First-principles data

[DFT (r2SCAN)] tetragonal GaAg₂BS₄ (I4̄): temperature coefficient of the valence band edge at 300 K (fixed lattice) = 0.10 meV/K, ZPR_v at fixed lattice constants = 47 meV, VBM renormalization at 300 K without thermal expansion = 61 meV
[HSE06+SOC] rhombohedral TaCuO₃ (R3̄), electron carriers: Seebeck coefficient (1e+18 cm⁻³ doping, 900 K) = -839 uV/K, Seebeck coefficient (1e+19 cm⁻³ doping, 900 K) = -640 uV/K, Seebeck coefficient (1e+20 cm⁻³ doping, 900 K) = -442 uV/K, Seebeck coefficient (1e+21 cm⁻³ doping, 900 K) = -243 uV/K
[r²SCAN+SOC] triclinic InSe₃ (P1), electron carriers (remark: The undoped crystal's own electrons and holes change the coefficient by 10 μV/K or more up to 10¹⁸ per cm³ at 900 K, and the second set's often at heavier doping and lower temperature too. Those values hang on the gap, and on giving electrons and holes the same relaxation time. r2SCAN usually makes a gap too narrow. HSE06 gives these bands a gap of 1.40 eV): Seebeck coefficient (1e+18 cm⁻³ doping, 300 K) = -478 uV/K, Seebeck coefficient (1e+19 cm⁻³ doping, 300 K) = -282 uV/K, Seebeck coefficient (1e+20 cm⁻³ doping, 300 K) = -112 uV/K, Seebeck coefficient (1e+21 cm⁻³ doping, 300 K) = -26 uV/K
[HSE06+SOC] orthorhombic IrNbSi (Pnma): thermoelectric power of the undoped crystal parallel to the a axis at 300 K = -3 uV/K, thermoelectric power of the undoped crystal parallel to the a axis at 600 K = -4 uV/K, thermoelectric power of the undoped crystal parallel to the a axis at 900 K = -2 uV/K, intrinsic Seebeck coefficient along the b axis at 300 K = -5 uV/K, intrinsic Seebeck coefficient along the b axis at 600 K = -12 uV/K, intrinsic Seebeck coefficient along the b axis at 900 K = -14 uV/K
[r²SCAN+U] orthorhombic perovskite scandium chromite, at 600 K: phonon frequency at 50% of cumulative κ_lat (grain size 100 nm) = 115 cm^-1, phonon frequency at 90% of cumulative κ_lat (grain size 100 nm) = 416 cm^-1
[r²SCAN+U and HSE06] triclinic CoCaP₂O₇ (P1̄): ε∞ = 2.86, ionic part of the relative permittivity = 5.87, index of refraction (n) = 1.69, double refraction = 0.017, sub-bandgap reflectance = 0.066, electronic polarizability = 11.5 Å³ per formula unit
[HSE06+SOC] tetragonal ordered Mg₀.₄Cd₀.₂Zn₀.₄S (I4̄m2), valence-band holes: maximum power factor per unit relaxation time (PF/τ) at 300 K = 12 ×10¹⁰ W/(m K² s), maximum power factor per unit relaxation time (PF/τ) at 600 K = 31 ×10¹⁰ W/(m K² s), maximum power factor per unit relaxation time (PF/τ) at 900 K = 54 ×10¹⁰ W/(m K² s)
[DFT (r2SCAN)] orthorhombic BaCa₂C₂O₆F₂ (Cmcm), at 300 K: force from third-order IFCs as % of that from second-order IFCs at classical thermal displacements = 13, percentage contribution of four-phonon processes to the scattering of heat-carrying phonons = 13, off-diagonal contribution to lattice thermal conductivity in percent = 19
[r²SCAN+SOC] Na2AuSb (Cmcm) (remark: The undoped crystal's own electrons and holes change the coefficient by 10 μV/K or more up to 10¹⁹ per cm³ at 600 K and up to 10¹⁹ at 900 K, and the second set's often at heavier doping and lower temperature too. Those values, of which some even have their sign reversed, hang on the gap, and on giving electrons and holes the same relaxation time. r2SCAN usually makes a gap too narrow. HSE06 gives these bands a gap of 0.53 eV): intrinsic a-axis conductivity normalised by the relaxation time τ at 300 K = 0.00061 ×10¹⁸ per Ω m s, intrinsic a-axis conductivity normalised by the relaxation time τ at 600 K = 0.067 ×10¹⁸ per Ω m s, intrinsic a-axis conductivity normalised by the relaxation time τ at 900 K = 0.39 ×10¹⁸ per Ω m s, intrinsic b-axis conductivity per unit relaxation time (σb/τ) at T = 300 K = 0.00044 ×10¹⁸ per Ω m s, intrinsic b-axis conductivity per unit relaxation time (σb/τ) at T = 600 K = 0.061 ×10¹⁸ per Ω m s, intrinsic b-axis conductivity per unit relaxation time (σb/τ) at T = 900 K = 0.45 ×10¹⁸ per Ω m s
[r²SCAN+SOC] monoclinic BiTeSe₃ (P2₁/m), electron carriers (remark: The undoped crystal's own electrons and holes change the coefficient by 10 μV/K or more up to 10²¹ per cm³ at 300 K, up to 10²¹ at 600 K and up to 10²¹ at 900 K, and the second set's often at heavier doping and lower temperature too. Those values hang on the overlap, and on giving electrons and holes the same relaxation time. r2SCAN can close a real gap. HSE06 gives these bands no gap): Seebeck coefficient (1e+18 cm⁻³ doping, 900 K) = -5 uV/K, Seebeck coefficient (1e+19 cm⁻³ doping, 900 K) = -5 uV/K, Seebeck coefficient (1e+20 cm⁻³ doping, 900 K) = -5 uV/K, Seebeck coefficient (1e+21 cm⁻³ doping, 900 K) = -4 uV/K
[DFT (r2SCAN)] BaB2O4 (R-3c): volume per atom = 14.2 Å³/atom [observed: volume 14.01 Å³/atom (298 K, diffraction)]
[r²SCAN+U+SOC] orthorhombic TiInF₅ (Immm), electron carriers (remark: The electrons are so heavy that they may hop rather than move in bands, which the calculation assumes): Seebeck coefficient (1e+18 cm⁻³ doping, 900 K) = -845 uV/K, Seebeck coefficient (1e+19 cm⁻³ doping, 900 K) = -650 uV/K, Seebeck coefficient (1e+20 cm⁻³ doping, 900 K) = -452 uV/K, Seebeck coefficient (1e+21 cm⁻³ doping, 900 K) = -253 uV/K